Calculated properties

Q: What does DFT (LDA) give for PtHf2S4Se2 [P-3m1]?
A: The calculated minimum direct band gap is 1.127 eV.

Q: What does HSE06@PBE give for In3GaSe2S2 [P3m1] (-3% biaxial strain in the (0001) plane)?
A: The calculated minimum direct band gap is 1.909 eV.

Task: estimate the vdW-DF-cx result for monoclinic HfO2 [P21/c] (+4.5% biaxial strain in the (001) plane).
Answer: calculated minimum direct band gap 3.873 eV
When unstrained HfO2 (monoclinic, P21/c) is measured, the smallest direct gap is 5.61 eV (powder, 300 K, diffuse reflectance).

Task: estimate the DFT-PBE result for Hf2SnSiO8 [Imm2].
Answer: calculated minimum direct band gap 2.619 eV

Q: What does DFT-HSE06 give for WS2 [P63/mmc] (+3% uniaxial strain along [1-100])?
A: The calculated minimum direct band gap is 2.137 eV.
In experiments on unstrained WS2 (P63/mmc), the smallest direct gap is 2.0 eV (300 K, A exciton transition energy, exciton binding not added).

Q: What does PBEsol0 give for Ti2ZrBa3O9 [P4/mmm] (-1.2% biaxial strain in the (001) plane)?
A: The calculated minimum direct band gap is 4.097 eV.

Task: estimate the GW (G₀W₀@PBE) result for NbNaS2 [P63/mmc] (-1.5% biaxial strain in the (0001) plane).
Answer: calculated minimum direct band gap 1.814 eV

Task: estimate the DFT-PBEsol result for SnZrGe4Si2O16 [Cm] (-1.6% uniaxial strain along [001]).
Answer: calculated minimum direct band gap 2.139 eV

Q: What does HSE06@PBE give for Ga8P7As [Cm]?
A: The calculated minimum direct band gap is 1.554 eV.

Task: estimate the PBE0@PBE result for Cd3Se2Te [P3m1] (P3m1 order with 33% unlike pairs).
Answer: calculated minimum direct band gap 1.504 eV

Q: What does PW91 give for AlN [F-43m] (+1.6% uniaxial strain along [111])?
A: The calculated minimum direct band gap is 4.002 eV.
Experiment gives AlN (F-43m) a smallest direct gap of 5.93 eV (film, spectroscopic ellipsometry).

Task: estimate the HSE06@PBE result for w-BN [P63mc] (-1% uniaxial strain along [11-20]).
Answer: calculated minimum direct band gap 9.998 eV
Measurements on BN (hexagonal (h-BN), P63/mmc) find a smallest direct gap of 6.4 eV (film, 300 K, photocurrent spectroscopy).

Task: estimate the DFT-PBE result for inverse spinel SnCd2O4 [Imma].
Answer: calculated minimum direct band gap 0.235 eV

Q: What does HSE06@PBE give for InAl3Se6 [Cm]?
A: The calculated minimum direct band gap is 1.502 eV.

Task: estimate the DFT-PBE result for B1 InN (on the lattice of ZrN) (remark: doubtful).
Answer: calculated minimum direct band gap 1.206 eV
In experiments on unstrained InN (P63mc), the band gap is 0.7 eV (approximate).

Q: What does HSE06@PBE give for HfSiO4 [Cmmm] (-2.4% biaxial strain in the (100) plane)?
A: The calculated minimum direct band gap is 3.591 eV.